Y4TiSi2O9F6 (Cmcm): theory against experiment

Volume
- lab: 12.71 Å³/atom (diffraction)
- calculated, r2SCAN: 12.62 Å³/atom
- calculated, r²SCAN+rVV10: 12.52 Å³/atom